Computed values

[GGA-PBEsol] K2TeO3 [Cc, #9]: V/N = 20 Å3/atom; vs experiment: K2TeO3 (P-3): volume 20.11 Å³/atom (diffraction)